Calculated properties

crystal	space group	system	functional	result	measured
SnSSe	P-3m1	-0.8% biaxial strain in the (0001) plane	PBE+D3(BJ)	strain energy 1.278 meV per atom; average in-plane normal stress (+ tensile, − compressive) -1.074 GPa	-
Nb2YLaO8	P2	-	DFT-r2SCAN	volume per atom 13.0 Å3/atom	-
stannic sulfide (SnS2)	Fd-3m	under biaxial strain of +1.5% in the (001) plane	PET-OMat-S (machine-learned potential)	volume per atom 24.6 Å3/atom	-
MgZnO2	P-4m2	-	DFT-PBE	a-axis length 3.283 angstrom; unit cell dimension c 4.549 angstrom; ρ 4.121 g/cm^3; nearest-neighbor distance averaged over all atoms 1.992 angstrom	-
Hf3S4Se2	P-3m1	shear strain of +0.75% between the [0001] and [1-100] directions	PBE+D3(BJ)	strain energy 0.048 meV per atom; stress in shear 0.101 GPa	-
ordered PdSe0.5Te0.5	-	isolated sheet	AM05	density of states within about 0.2 eV of the Fermi energy 0.716 states/eV per atom	-
barium yttrium tantalate (Ba2YTaO6)	P4/mmm	+2% uniaxial deformation along [110], cell otherwise fixed	DFT-PBE	theoretical smallest direct gap 2.489 eV	unstrained Ba2YTaO6 (Fm-3m): band gap 4.6 eV (powder, diffuse reflectance)
GaAlN2	P4/mmm	-3% uniaxial strain along [001], other dimensions held	DFT-PBE	nearest-neighbor distance averaged over all atoms 2.027 angstrom; shortest Ga nearest-neighbour distance 2.027 angstrom; first-shell Ga bond distance (max.) 2.088 angstrom	-
In3AlO6	R3	+0.8% biaxial strain in the (0001) plane	DFT-PBE	ε_⊥ (normal to the (0001) plane) -0.669 %	-
InGaAlSb3	Imm2	-2% biaxial strain in the (100) plane	DFT-PBE	volume per atom 31.3 Å3/atom	-
ZrCo6Ge3Si3	P-6m2	at 6 GPa	SevenNet-0 (machine-learned potential)	volume per atom 12.4 Å3/atom	-
Pd3Fe2	I4/mmm	-	DFT-PBEsol	net magnetic moment μ 1.46 μB per atom	-
Ta2Nb2ZrWN6	P-6	-	r2SCAN+rVV10	density of states within about 0.4 eV of the Fermi energy 0.118 states/eV per atom	-
ZnPdW6	P4/mmm	uniaxial [110] strain of -0.8%	DFT-PBE	theoretical band gap 0.00 eV	-
AlGaNAs	Pmm2	in the GaAlNP lattice	revPBE	D(E_F) 0.142 states/eV per atom	-
TaBaTe3	P6_3/mmc	at 3 GPa	PET-OMAD-S (machine-learned potential)	volume per atom 28.9 Å3/atom	-